{"formula": "Cd2K2PSn", "sg": "P4/nmm", "xc": "GGA-PBEsol", "room-temperature resistivity [micro-ohm cm]": 40.9}
{"formula": "Ba2NaTe4Tl", "sg": "I-42m", "xc": "r2SCAN meta-GGA", "formation energy per atom [eV per atom]": -1.30}
{"formula": "tungsten digermanide", "sg": "Pnma", "case": "element: Ge", "xc": "PBEsol, harmonic", "lowest Γ-point optical phonon frequency (PBEsol, negative if imaginary) [cm-1]": 99, "GGA-PBEsol frequency of the top Gamma-point phonon excluding the LO shift [cm-1]": 285, "min ω_ph(q) over cell-doubling q (PBEsol, < 0 if imaginary) [cm-1]": 62, "largest imaginary phonon frequency from PBEsol (shown as negative, 0 if none) [cm-1]": 0, "maximum phonon frequency (PBEsol) [cm-1]": 287, "average phonon frequency (PBEsol) [cm-1]": 188}
{"formula": "trisilver tetroxide", "sg": "P2_1/c", "xc": "r2SCAN meta-GGA", "remark": "the magnetic order is undecided", "total magnetic moment per atom [μB/atom]": 0.09}
{"formula": "Ca2InN", "sg": "Cmcm", "case": "wavelength: 633, thickness: 10", "xc": "r2SCAN+rVV10, from the optical spectrum", "free-carrier plasma frequency ω_p [eV]": 2.84}
{"formula": "MoNb4Sb4", "sg": "I4/m", "xc": "r2SCAN meta-GGA", "atomic volume [Å^3/atom]": 21.2}
{"formula": "BiHg2PbSr2", "sg": "P3m1", "xc": "HSE06 hybrid DFT", "total magnetic moment per atom [μB/atom]": 0.00}
{"formula": "tin hexaselenohypodiphosphate", "sg": "R-3", "xc": "HSE06+D3", "theoretical direct gap E_g^dir [eV]": 1.66, "theoretical E_g^SOC [eV]": 1.36, "ρ_calc [g/cm3]": 4.98, "signed distance to the hull of all other phases (positive above) [meV/atom]": 52, "measured": "Sn2P2Se6 (phase not stated): density 5.11 g/cm³ (monoclinic); Sn2P2Se6 (Pc): band gap 2.0 eV (77 K)"}
{"formula": "BaGa2Ru2", "sg": "Fddd", "xc": "GGA-PBEsol", "ρ_calc [g/cm3]": 7.73, "density of states at the Fermi level [per eV per atom]": 0.86}
{"formula": "NaNbO2", "sg": "P-6m2", "xc": "HSE06 hybrid DFT", "theoretical direct gap E_g^dir [eV]": 2.44, "ρ_calc [g/cm3]": 5.65, "signed distance to the hull of all other phases (positive above) [meV/atom]": 12}
{"formula": "Pt2RbS3", "sg": "R-3m", "xc": "r2SCAN meta-GGA", "total magnetic moment per atom [μB/atom]": 0.00}
{"formula": "As2BCs3", "sg": "C2/c", "xc": "DD-r2SCANH with spin-orbit coupling", "theoretical electronic band gap [eV]": 3.00, "measured": "As2BCs3 (monoclinic): band gap 1.8 eV (single crystal)"}